First-principles data

compound & space group & system & experimental value & functional & remark & result \\
\hline
Cu2AlGaO4 & P-3m1 & - & - & r2SCAN meta-GGA & without LO-TO splitting & top optical phonon 794 cm⁻¹ \\
cubic hafnium titanium nitride (Hf$_{3}$TiN$_{4}$) & Pm$\bar{3}$m, no. 221 & with the lattice vectors of Hf$_{3}$ZrN$_{4}$ & - & DFT (PBEsol) & - & computed band gap 0.0 eV \\
tetragonal molybdenum boride (MoB) & I4$_{1}$/amd, no. 141 & -2.4% equibiaxial strain in (001) & unstrained MoB (I41/amd): volume = 10.23 Å³/atom (diffraction) & PET-OMAD-S (machine-learned potential) & - & volume 10 Å³ per atom \\
monoclinic TiGe$_{3}$O$_{8}$ & C2/m, no. 12 & - & - & DFT (PBE) & - & density 5.447 g/cm³; mean distance to the nearest neighbour 1.912 Å; lattice constant a 9.042 Å; lattice constant b 5.871 Å; lattice constant c 4.523 Å; β of the conventional cell 90.19 ° \\